Calculated properties

| Compound | Symmetry | Functional | Remark | Result | measured |
|---|---|---|---|---|---|
| BaPd3Cu2(20-21) surface | P6/mmm, no. 191 | r2SCAN+rVV10 | - | E_surf 1.49 J/m² | - |
| 1T-TiTe2(0001) surface | P-3m1, no. 164 | vdW-DF3-opt2 | - | work function Φ 5.10 eV | TiTe2 (1T-CdI2 type, P-3m1): work function 5.5 eV ((001) face, very-low-energy electron diffraction) |
| Tm3UPt12 | P4/mmm, no. 123 | r2SCAN | 4f levels left out | calculated band gap 0.00 eV | - |
| Mg2IrSn | P63/mmc, no. 194 | r2SCAN | - | formation enthalpy -0.45 eV per atom | - |
| Li2ZrN2 | P-3m1 | HSE06 | - | average volume per atom 10.0 Å³/atom | - |
| Co2In2GeO8 | C2/m, no. 12 | r2SCAN | - | mass density 6.64 g/cc; energy relative to competing phases 28 meV/atom; atomization energy per atom 4.76 eV per atom | - |
| HfTa5C5 | Cm | r2SCAN | - | magnetization M 0.00 μB per atom | - |
| MgZn2Se3 | Cc, no. 9 | G0W0 with spin-orbit coupling | - | calculated band gap 3.15 eV | - |
| BaAgSn3 | I4mm, no. 107 | r2SCAN+rVV10 | - | formation enthalpy -0.47 eV per atom | - |
| MnMoSeO6 | P21212, no. 18 | r2SCAN+U+rVV10 | - | formation enthalpy -1.59 eV per atom | - |
| Sr3IrO6 | P21/c | HSE06 | - | calculated lowest direct bandgap 2.08 eV | - |
| CaCu2Zn9 | I41/amd | r2SCAN | - | mass density 6.96 g/cc; energy relative to competing phases -18 meV/atom; atomization energy per atom 2.14 eV per atom; electronic density of states at the Fermi level N(EF) 0.31 per eV per atom | - |
| Ga7Al24SbN32 | Cm, no. 8 | r2SCANh | - | calculated SOC-corrected band gap 2.80 eV; mass density 4.12 g/cc; energy relative to competing phases 71 meV/atom | - |
| Ba2DyCu3O7 | Pmmm, no. 47 | r2SCAN | - | B0 127 GPa | - |
| Heusler MgNi2In | Fm-3m | r2SCAN | - | formation enthalpy -0.18 eV per atom | - |
| TiNbAs | Pnma, no. 62 | r2SCAN | - | formation enthalpy -0.81 eV per atom | - |
| ZnMnF6 | R-3 | r2SCAN+U | - | mass density 4.16 g/cc; energy relative to competing phases -81 meV/atom | - |
| cubic antiperovskite Na3OBr(1 1 0) surface | - | r2SCAN | - | E_surf 0.58 J/m² | - |
| La2ZnO2 | I4/mmm | r2SCAN | - | G-modulus 22 GPa; tensile modulus 58 GPa | - |
| BaCuSb2(0 0 1) surface | Cmcm, no. 63 | r2SCAN+rVV10 | - | work function Φ 3.78 eV | - |
| NbW(1 1 2) surface | Cmmm, no. 65 | r2SCAN+rVV10 | - | E_surf 3.50 J/m² | - |
| ilmenite-type MgGeO3 | - | r2SCAN | - | formation enthalpy -2.35 eV per atom | MgGeO3 (phase not stated): formation enthalpy -1208.3 kJ/mol, or -2.5046 eV/atom (298 K) |
| ordered In2Se0.5S2.5(1 1 1) surface | Pmmn, no. 59 | band alignment (HSE06, as a correction to r2SCAN+rVV10) | about 0.6 eV less on a face of like energy; a learned potential puts a cut that couldn't be used 0.05 J/m² lower; the crystal distorts in a learned potential | minimum band offset relative to CdTe (HSE06) -1.20 eV; HSE06 conduction band offset relative to CdTe for the most stable surface -1.20 eV | - |
| TaMn2Pt9(1 1 3) surface | P4/mmm, no. 123 | r2SCAN | - | E_surf 1.91 J/m² | - |